Simulation summary

Task: estimate the r²SCAN result for orthorhombic BaNiPu₂S₄ (#63).
Answer: d_NN(Ni–S) 2.26 Å, d_NN(Pu–S) 2.71 Å and d_NN(Ba–S) 3.11 Å

Task: estimate the r²SCAN result for triclinic AlGe (#2).
Answer: cell volume per atom 21.2 Å^3/atom

Q: What does r²SCAN give for orthorhombic ordered MgGa₁.₅Al₁.₅ (#47)?
A: The Drude plasma frequency is 9.38 eV, the r.m.s. Fermi speed is 13.2 ×10⁵ m/s, the electrical resistivity times electron MFP is 7.68 ×10⁻¹⁶ Ω m², the lowest plasma frequency ω_p is 9.30 eV, the largest principal value of ω_p is 9.51 eV and the ρλ along the most favorable axis is 7.60 ×10⁻¹⁶ Ω m².

Task: estimate the r2SCAN+U result for monoclinic Ba₃Cr₂O₈ (#9).
Answer: ΔE_f -2.69 eV per atom

Task: estimate the r2SCAN+rVV10 result for trigonal KZn₂TlSb₂ (#164).
Answer: average K Bader charge 0.77 e, average Zn Bader charge 0.23 e, average Tl Bader charge 0.33 e and average Sb Bader charge -0.78 e

Task: estimate the r²SCAN result for Y2HfSe5 (Pnma).
Answer: energy above the hull (EAH) 58 meV atom⁻¹, cohesive energy 5.30 eV per atom, ρ_calc 6.69 g/cc and SOC-corrected formation energy -1.896 eV per atom

Task: estimate the r²SCAN result for orthorhombic Ca₅Pd₆Sn (#71).
Answer: interband part of Im ε(ω) at a photon energy of 0.5 eV 97, interband part of Im ε(ω) at a photon energy of 0.75 eV 56, interband part of Im ε(ω) at a photon energy of 1 eV 34, interband part of Im ε(ω) at a photon energy of 1.25 eV 24, interband part of Im ε(ω) at a photon energy of 1.5 eV 14 and interband part of Im ε(ω) at a photon energy of 2 eV 8.5

Q: What does r²SCAN give for HfCu9In2 (R-3m)?
A: The reflectivity (450 nm) is 59 %, the reflectivity (550 nm) is 66 %, the reflectivity (633 nm) is 69 % and the reflectivity (650 nm) is 70 %.

Task: estimate the HSE result for trigonal GeAsTe₃ (#162).
Answer: calculated band gap 0.66 eV

Task: estimate the r2SCAN+rVV10 result for the 121Sb Mössbauer spectrum of LaTiSb3 (Pbcm).
Answer: ⟨δ⟩ relative to InSb -0.09 mm/s

Q: What does r²SCAN give for tetragonal Sc₃Pd₁₂Bi (#123)?
A: The maximum ρλ over the transport axes is 29.6 ×10⁻¹⁶ Ω m².

Task: estimate the r²SCAN result for hexagonal Mg₅Ga₆ (#193).
Answer: energy width ΔE of the hyperbolic window 0.00 eV and absorptive part ε_2 of the interband dielectric function averaged from 800 to 2500 nm 49

Task: estimate the r²SCAN result for LiPt2 (Fd-3m).
Answer: number of electrons in occupied 5d states per Pt atom 9.0 and E_F-referenced center of mass of the occupied Pt 5d partial DOS -3.05 eV

Q: What does r²SCAN give for LaCu2Sb2 (Cmcm)?
A: The real part of the relative permittivity at 633 nm is 3.9 and the ε″(633 nm) is 16.

Task: estimate the r²SCAN result for Hf2ZrB6 (P6/mmm).
Answer: cell volume per atom 10.0 Å^3/atom

Task: estimate the r2SCAN+rVV10 result for rhombohedral SrGa₂Sb₂ (#166).
Answer: average Sr Bader charge 1.39 e, average Ga Bader charge 0.30 e and average Sb Bader charge -1.00 e

Task: estimate the r²SCAN result for orthorhombic Sc₃FeC₄ (#71).
Answer: volume-normalized absorption cross section of a small nanosphere in water (400–700 nm) 15 μm²/μm³ and volume-normalized absorption cross section of a small nanosphere in water (700–1350 nm) 5.6 μm²/μm³

Task: estimate the r²SCAN result for trigonal Ni₃Ga₂Al (#164).
Answer: volume-normalized absorption cross section of a small nanosphere in water (400–700 nm) 21 μm²/μm³ and volume-normalized absorption cross section of a small nanosphere in water (700–1350 nm) 10 μm²/μm³

Q: What does r²SCAN give for tetragonal CaAg₂Zn₂ (#139)?
A: The interband part of Im ε(ω) at a photon energy of 0.5 eV is 137, the interband part of Im ε(ω) at a photon energy of 0.75 eV is 58, the interband part of Im ε(ω) at a photon energy of 1 eV is 28, the interband part of Im ε(ω) at a photon energy of 1.25 eV is 26, the interband part of Im ε(ω) at a photon energy of 1.5 eV is 17 and the interband part of Im ε(ω) at a photon energy of 2 eV is 6.6.

Task: estimate the r²SCAN result for rhombohedral Ca₂Cu₂Zn₁₅ (#166).
Answer: orbital-resolved DOS at E_F for Ca 3d (eV⁻¹ per Ca atom) 0.65, orbital-resolved DOS at E_F for Cu 3d (eV⁻¹ per Cu atom) 0.081 and orbital-resolved DOS at E_F for Zn 3d (eV⁻¹ per Zn atom) 0.008

Q: What does r²SCAN give for Y2RhCu3Ge4 (P-4m2)?
A: The unscreened Drude plasma frequency ħω_p is 4.84 eV, the smallest eigenvalue of the unscreened plasma frequency tensor is 4.30 eV, the lowest-energy plasmon is 15.63 eV, the −Re(ε)/Im(ε) at a wavelength of 633 nm is 0.19, the solar absorptance at zero transmittance is 39 % and the luminous transmittance of a 10 nm thick film is 28 %.

Task: estimate the r²SCAN result for monoclinic La₆IrAg₂ (#14).
Answer: cell volume per atom 33.1 Å^3/atom

Task: estimate the r2SCAN+rVV10 shifted to the HSE06 gap result for C10H16B2N2O2 (C2/c).
Answer: refractive index at 589 nm for light polarized at 44° to a 1.54, principal refractive index at 589 nm (axis inclined 42° to c) 1.80 and refractive index at 589 nm for light polarized along b 1.88

Q: What does r²SCAN give for rhombohedral Na₄ScIn₃S₈ (#166)?
A: The magnitude of the In quadrupole coupling constant is 22.5 MHz and the max. NQR freq. (In) is 3.69 MHz.

Task: estimate the r²SCAN result for tetragonal ordered CuSe₀.₅S₀.₅ (#122).
Answer: unscreened Drude plasma frequency ħω_p 5.07 eV, smallest eigenvalue of the unscreened plasma frequency tensor 4.89 eV, lowest-energy plasmon 2.48 eV, width of the transparency window above the plasmon 0.06 eV, −Re(ε)/Im(ε) at a wavelength of 633 nm 4.5 and solar absorptance at zero transmittance 25 %

Q: What does r2SCAN+rVV10 give for Ba2La4Sb3N2 (I4/mmm)?
A: The density of states at the Fermi level with spin-orbit coupling is 0.28 per eV per atom.

Q: What does r²SCAN give for orthorhombic VMoNiIr (#47)?
A: The density of states at the Fermi level with spin-orbit coupling is 0.59 per eV per atom.

Q: What does r²SCAN give for monoclinic Hf₃Ti₄Bi₂ (#12)?
A: The Drude plasma frequency is 1.75 eV, the r.m.s. Fermi speed is 1.96 ×10⁵ m/s, the electrical resistivity times electron MFP is 33.7 ×10⁻¹⁶ Ω m², the lowest plasma frequency ω_p is 1.39 eV, the largest principal value of ω_p is 2.23 eV and the ρλ along the most favorable axis is 21.8 ×10⁻¹⁶ Ω m².

Q: What does r²SCAN give for Hf2NbGe6 (C222)?
A: The G-modulus is 104 GPa, the tensile modulus is 249 GPa, the Poisson's ratio (μ) is 0.19, the ρ_calc is 9.58 g/cc, the bulk modulus under hydrostatic loading is 135 GPa and the universal anisotropy index (5G_V/G_R + K_V/K_R − 6) is 0.15.

Q: What does r²SCAN give for Li4GeSe4 (Cmcm)?
A: The d_NN(Ge–Se) is 2.35 Å and the d_NN(Li–Se) is 2.47 Å.

Q: What does r²SCAN give for Ni4RuGa5 (P4/mmm)?
A: The ΔE_f is -0.36 eV per atom.

In the lab, TbGa3 (Pm-3m) shows a volume of 19.67 Å³/atom (diffraction).
Q: What does r²SCAN give for TbGa3 (Pm-3m)?
A: The cell volume per atom is 19.1 Å^3/atom.